Within DFT-r2SCAN, Cu3ZrSe4 (space group P-43m) is found to have a N(E$_{F}$) of 1.00 per eV per atom.
Within DFT-r2SCAN, PtSi (space group P6$_{3}$/mmc, No. 194) is found to have a plasma frequency of 7.55 eV, a v$_{F}$,rms of 10.6 ×10⁵ m/s, a ρ$_{0λ}$ product of 9.32 ×10⁻¹⁶ Ω m², a smallest intraband plasma frequency of 6.24 eV, a plasma frequency along the direction where it is highest of 8.13 eV and an electrical resistivity times electron mean free path (ρ·λ) for transport along the best axis of 8.07 ×10⁻¹⁶ Ω m². Measurements on PtSi (Pnma) find a plasma energy of 3.69 eV (film, IR ellipsometry).
Within DFT-r2SCAN, Tb$_{4}$HfAl$_{15}$ (space group R$\bar{3}$m, No. 166) is found to have a V/N of 18.7 Å3/atom.
RbBe$_{2}$(BO$_{3}$)F$_{2}$ (space group R32, No. 155) was studied in DFT-r2SCAN, where its main component V$_{zz}$ of the EFG tensor at Rb equals 4.93 ×10²¹ V/m², its (V$_{xx}$ − V$_{yy}$)/V$_{zz}$ at the Rb site equals 0.00, its magnitude of the Rb quadrupole coupling constant equals 15.9 MHz, its highest ν$_{NQR}$(Rb) equals 7.95 MHz, its main component V$_{zz}$ of the EFG tensor at Be equals -0.164 ×10²¹ V/m² and its (V$_{xx}$ − V$_{yy}$)/V$_{zz}$ at the Be site equals 0.00.